DFT results

GGA-PBE run on PdIr (R-3m), +2.4% biaxial strain in the (0001) plane, other dimensions held finished: near-Fermi-level density of states (DOS, window half-width ≈ 0.2 eV) = 1.315 states/eV per atom, mean Fermi velocity ⟨vF⟩ = 3.750 10⁵ m/s, E(ε) − E(0) = 29.54 meV per atom, mean biaxial stress (tension positive) = 12.38 GPa
r²SCAN run on ordered Sc₀.₂₅Al₀.₇₅N (Pm-3m), at 12 GPa (remark: without LO-TO splitting) finished: top zone-centre optical mode = 770 cm-1
PBE+U run on Cu2 Gd1 Ge4 La1 (Immm) finished: unit-cell parameter a = 4.376 Å, lattice constant b = 8.644 Å, c = 16.68 Å
PW91 run on ordered Cd₀.₅Hg₀.₅S (P3m1) finished: GH = 16.68 GPa, Hill-averaged Young's modulus = 46.03 GPa, C11 = 90.10 GPa, C12 = 57.84 GPa, C13 = 46.69 GPa
MACE-MPA-0 (machine-learned potential) run on 21R-SiC (R3m), -2% uniaxial strain along [1-100] finished: volume = 10 Å3/atom; vs experimental value: unstrained SiC (P3m1): volume = 10.34 Å³/atom (diffraction)
GGA-PBEsol run on Fe2 Ni1 Pt1 (Cmmm) (remark: doubtful: it includes the strain energy of another functional's geometry) finished: formation energy = -0.1 eV atom⁻¹
LAK run on thallium(I) iodide, isolated sheet, biaxially strained in plane by +1.5% finished: electron affinity = 2.3 eV
r²SCAN run on Bi1 Na1 O2 (R-3m) finished: volume = 15 Å3/atom; vs experimental value: Bi1 Na1 O2 (C2/c): volume = 15.60 Å³/atom (diffraction)
DFT-LDA run on TaAs (I41md), -2.25% biaxial strain in the (001) plane, other dimensions held finished: mean nearest-neighbor separation = 2.544 Å, minimum distance from Ta to its nearest neighbors = 2.544 Å, maximum distance from Ta to its first-shell neighbors = 2.545 Å
GGA-PBE run on ordered InGa₀.₅Al₀.₅S₃ (P-6m2), at 2 GPa finished: volume change = -2.507 %
LDA (VWN) run on Fe1 Ni9 Pt2 (P4/mmm), +3% biaxial strain in (110), no Poisson relaxation finished: near-Fermi-level density of states (DOS, window half-width ≈ 0.4 eV) = 1.369 states/eV per atom, spin polarisation near the Fermi level = -50.91 %, maximum spin magnetic moment on a single atom = 2.853 μ_B
GGA-PBEsol run on Cs2 I2 Ni3 P2 (Fmm2), under biaxial strain of -0.5% in the (100) plane finished: volume = 28 Å3/atom
GGA-PBEsol run on Cs1 Li1 O1 (P6₃/mmc) finished: conduction-band effective mass = 0.46 m_e
rigid-ion Morse (force field) run on ecandrewsite (zinc metatitanate), under biaxial strain of -1.2% in the (11-20) plane finished: volume = 10 Å3/atom
WC run on Mn1 Se3 Sn1 (R3), -2% [0001] uniaxial strain finished: net spin moment = 0.7 μ_B/atom
GGA-PBE run on In1 Na1 Se1 (P4/mmm) finished: mean Fermi velocity ⟨vF⟩ = 6.474 10⁵ m/s
GGA-PBEsol run on Fe1 Mn1 Pt6 (P4/mmm) finished: near-Fermi-level density of states (DOS, window half-width ≈ 0.2 eV) = 0.823 states/eV per atom, spin polarisation near the Fermi level = -6.58 %, maximum spin magnetic moment on a single atom = 3.717 μ_B
DFT-LDA run on SnSSe, sheet finished: electron affinity = 5.5 eV
GGA-PBEsol run on Pt6 Si6 Zr1 (P6/mmm) finished: volume = 15 Å3/atom
GFN1-xTB (tight binding) run on ordered W₀.₇₅Mo₀.₂₅Se₂ (P-6m2), under biaxial strain of -1% in the (0001) plane finished: directionally averaged hole effective mass (harmonic mean) = 0.870 m_e, E(ε) − E(0) = 2.279 meV per atom, mean biaxial stress (tension positive) = -1.958 GPa
GGA-PBE run on ordered SrHf₀.₅Zr₀.₅O₃ (I4/m), -3% biaxial strain in (110), no Poisson relaxation finished: E(ε) − E(0) = 34.62 meV per atom, mean biaxial stress (tension positive) = -13.94 GPa
GGA-PBEsol run on Ge4 Ni2 Pd1 Ru1 (Pm) finished: near-Fermi-level density of states (DOS, window half-width ≈ 0.2 eV) = 0.339 states/eV per atom
r²SCAN run on lanthanum hexaboride (Pm-3m), at 8 GPa finished: lowest q = 0 optical phonon frequency ν_opt (minus sign if imaginary) = 208.7 cm-1
GW (G0W0@PBEsol) run on ordered In₀.₇₅Ga₀.₂₅Se₀.₇₅S₀.₂₅ (P3m1), under biaxial strain of +1% in the (0001) plane finished: computed bandgap = 0.8 eV
GGA-PBEsol run on Ba2CaTi3O9 (P-3m1), on the lattice of Ba2SrTi3O9 finished: conduction-band effective mass = 0.56 m_e
GFN1-xTB (tight binding) run on ordered Si₀.₅Ge₀.₅ (I-4m2) finished: computed bandgap = 0.0 eV; vs experimental value: Si0.5Ge0.5 (alloy, amorphous): optical gap = 1.45 eV (film, hydrogenated a-Si,Ge:H, about 50 at.% Ge, glow discharge, Tauc plot)
GFN1-xTB (tight binding) run on ordered Ge₀.₁Si₀.₉ (I-4) (remark: without LO-TO splitting) finished: top zone-centre optical mode = 441 cm-1
GGA-PBEsol run on In4Ga2P3As3 (Cm) finished: unit-cell parameter a = 18.07 Å, lattice constant b = 4.128 Å, c = 8.222 Å, mass per unit volume = 5.096 g/cm3, mean nearest-neighbor separation = 2.494 Å, cell angle beta (conventional cell) = 103.2 °
revPBE+D3(BJ) run on O2 Sn1 Zn1 (P4mm) (remark: doubtful) finished: directionally averaged hole effective mass (harmonic mean) = 1.138 m_e
PET-OMat-S (machine-learned potential) run on B2 C2 Cu1 In1 (P-3m1) finished: formation energy = 0.3 eV atom⁻¹
GGA-PBE run on Br3 Cl3 K2 Mo1 (R3m), -2.25% strain along [0001], no Poisson relaxation finished: mean nearest-neighbor separation = 2.704 Å, minimum distance from K to its nearest neighbors = 3.561 Å, maximum distance from K to its first-shell neighbors = 3.666 Å
optB88-vdW run on Co1 Mn3 Te4 (C2/m) (remark: doubtful: it includes the strain energy of another functional's geometry) finished: formation energy = 0.0 eV atom⁻¹